Simulation summary

With DFT (PBE), we obtain for PbTiO3 (lead titanate) (#38) (+1% equibiaxial strain in (001)) a unit-cell edge length a of 3.947 Å, a cell parameter along the b axis of 5.749 Å, a lattice parameter c of 5.809 Å, a mass density of 7.636 g/cm^3, a mean nearest-neighbor separation of 1.986 Å and a d_min(Ti–first shell) of 1.833 Å. As measured, unstrained PbTiO3 (tetragonal, P4mm) has a density of 7.999 g/cm³ (single crystal).
Calculations on NaCuSe (#129) with DFT (PBEsol) yield a unit-cell edge length a of 4.027 Å, a lattice parameter c of 6.813 Å, a mass density of 4.976 g/cm^3, a mean nearest-neighbor separation of 2.661 Å, a d_min(Cu–first shell) of 2.512 Å and a longest Cu bond length in the first coordination shell of 2.512 Å. When it is measured, a = 4.1, c = 6.82 Å (diffraction).
With PBE+U, we obtain for V2Se2O11 (C2/c) a unit-cell edge length a of 15.65 Å, a cell parameter along the b axis of 5.693 Å, a lattice parameter c of 10.26 Å and a β (conventional cell) of 110.1 degrees.
Calculations on GeSiO4 (#31) with DFT-LDA yield a unit-cell edge length a of 2.772 Å, a cell parameter along the b axis of 8.574 Å, a lattice parameter c of 4.264 Å, a mass density of 5.396 g/cm^3 and a mean nearest-neighbor separation of 1.803 Å.
With DFT (PBEsol), we obtain for AgO (silver(II) oxide) (#131) a unit-cell edge length a of 3.222 Å, a lattice parameter c of 5.489 Å, a mass density of 7.221 g/cm^3 and a mean nearest-neighbor separation of 2.116 Å. Experimentally, AgO (P21/c) has a density of 7.4 g/cm³ (pycnometer).
Calculations on Ti8CN3 (C222) with DFT (PBEsol) yield a unit-cell edge length a of 5.842 Å, a cell parameter along the b axis of 8.796 Å, a lattice parameter c of 5.845 Å, a mass density of 4.832 g/cm^3, a mean nearest-neighbor separation of 2.044 Å and a d_min(C–first shell) of 2.059 Å.
With r2SCAN meta-GGA, we obtain for AlTaO4 (Cmc21) a unit-cell edge length a of 3.600 Å, a cell parameter along the b axis of 16.00 Å, a lattice parameter c of 4.941 Å, a mass density of 6.345 g/cm^3, a mean nearest-neighbor separation of 1.833 Å and a d_min(Al–first shell) of 1.790 Å. Experiment gives AlTaO4 (alumotantite, Pbcn) a density of 7.47 g/cm³.
With r²SCAN+rVV10, we obtain for Ga2Al4N3Sb3 (#156) a unit-cell edge length a of 3.122 Å, a lattice parameter c of 24.91 Å, a mass density of 5.171 g/cm^3 and a mean nearest-neighbor separation of 2.207 Å.
Calculations on CSi2 (#12) (-1.6% equibiaxial strain in (100)) with DFT (PBE) yield a unit-cell edge length a of 11.35 Å, a cell parameter along the b axis of 3.181 Å, a lattice parameter c of 4.812 Å, a mass density of 2.878 g/cm^3, a mean nearest-neighbor separation of 1.809 Å and a d_min(Si–first shell) of 1.932 Å.
Calculations on Mn5B3O9F (#8) with PBE+U yield a unit-cell edge length a of 7.839 Å, a cell parameter along the b axis of 15.85 Å, a lattice parameter c of 3.290 Å and a β (conventional cell) of 99.60 degrees.
Calculations on Hf3NbS8 (#10) (uniaxial [010] strain of +1.5%) with r²SCAN+D3(BJ) yield a unit-cell edge length a of 6.154 Å, a cell parameter along the b axis of 3.603 Å, a lattice parameter c of 11.69 Å, a mass density of 5.670 g/cm^3, a mean nearest-neighbor separation of 2.511 Å and a d_min(Hf–first shell) of 2.519 Å.
With DFT (PBEsol), we obtain for Mg3Mn4O7 (#71) a unit-cell edge length a of 3.050 Å, a cell parameter along the b axis of 4.261 Å, a lattice parameter c of 21.48 Å, a mass density of 4.813 g/cm^3, a mean nearest-neighbor separation of 2.120 Å and a d_min(Mg–first shell) of 2.090 Å.
Calculations on ZnSnN2 (zinc tin nitride) (#46) with r2SCAN meta-GGA yield a unit-cell edge length a of 5.811 Å, a cell parameter along the b axis of 8.183 Å, a lattice parameter c of 5.695 Å, a mass density of 5.202 g/cm^3, a mean nearest-neighbor separation of 1.971 Å and a minimum nearest-neighbour distance for Sn of 2.008 Å.
Calculations on Y3LuO6 (#146) (+1.2% equibiaxial strain in (0001)) with DFT (PBE) yield a unit-cell edge length a of 5.829 Å, a lattice parameter c of 14.92 Å, a mass density of 6.100 g/cm^3, a mean nearest-neighbor separation of 2.237 Å, a d_min(Y–first shell) of 2.250 Å and a longest Y bond length in the first coordination shell of 2.374 Å.
With DFT (PBE), we obtain for TaNi4As2 (#136) a unit-cell edge length a of 6.976 Å and a lattice parameter c of 3.722 Å.
Calculations on Pb2ScBiO6 (P4/mmm) with DFT (PBE) yield a unit-cell edge length a of 4.201 Å, a lattice parameter c of 8.360 Å, a mass density of 8.602 g/cm^3, a mean nearest-neighbor separation of 2.227 Å, a d_min(Bi–first shell) of 2.082 Å and a longest Bi bond length in the first coordination shell of 2.101 Å.
Calculations on InBNAs (#156) (pressure: 2 GPa) with rev-vdW-DF2 yield a unit-cell edge length a of 2.954 Å, a lattice parameter c of 15.21 Å, a mass density of 6.197 g/cm^3, a mean nearest-neighbor separation of 2.109 Å, a d_min(As–first shell) of 1.994 Å and a longest As bond length in the first coordination shell of 2.068 Å.
With DFT (PBEsol), we obtain for NaLiW2O4 (C2/m) a unit-cell edge length a of 11.24 Å, a cell parameter along the b axis of 2.819 Å, a lattice parameter c of 5.074 Å, a mass density of 9.623 g/cm^3, a mean nearest-neighbor separation of 2.104 Å and a β (conventional cell) of 97.52 degrees.
With DFT (PBEsol), we obtain for HfMoC (P31m) a unit-cell edge length a of 5.379 Å, a lattice parameter c of 4.927 Å, a mass density of 11.56 g/cm^3 and a mean nearest-neighbor separation of 2.156 Å.
With DFT (PBE), we obtain for ScAlN2 (#156) (pressure: 16 GPa) a unit-cell edge length a of 3.455 Å, a lattice parameter c of 4.268 Å, a mass density of 3.762 g/cm^3, a mean nearest-neighbor separation of 1.995 Å, a d_min(Sc–first shell) of 1.995 Å and a longest Sc bond length in the first coordination shell of 2.133 Å.
Calculations on Al5GaP6 (#157) (+0.8% equibiaxial strain in (0001)) with DFT (PBE) yield a unit-cell edge length a of 6.786 Å, a lattice parameter c of 6.362 Å, a mass density of 2.555 g/cm^3, a mean nearest-neighbor separation of 2.393 Å, a d_min(P–first shell) of 2.392 Å and a longest P bond length in the first coordination shell of 2.401 Å.
With DFT (PBEsol), we obtain for GeSi5 (#44) (pressure: 4 GPa) a unit-cell edge length a of 3.818 Å, a cell parameter along the b axis of 11.44 Å, a lattice parameter c of 5.392 Å, a mass density of 3.004 g/cm^3, a mean nearest-neighbor separation of 2.327 Å and a d_min(Ge–first shell) of 2.357 Å.
With DFT (PBE), we obtain for Fe5Co2PdNi2 (P4/mmm) a unit-cell edge length a of 2.980 Å, a lattice parameter c of 13.61 Å, a mass density of 8.536 g/cm^3, a mean nearest-neighbor separation of 2.485 Å, a d_min(Pd–first shell) of 2.646 Å and a longest Pd bond length in the first coordination shell of 2.980 Å.
With DFT (PBE), we obtain for Hf2Zr2NbN5 (#139) (pressure: 5 GPa) a unit-cell edge length a of 3.184 Å, a lattice parameter c of 22.64 Å, a mass density of 10.16 g/cm^3, a mean nearest-neighbor separation of 2.233 Å, a d_min(Nb–first shell) of 2.251 Å and a longest Nb bond length in the first coordination shell of 2.261 Å.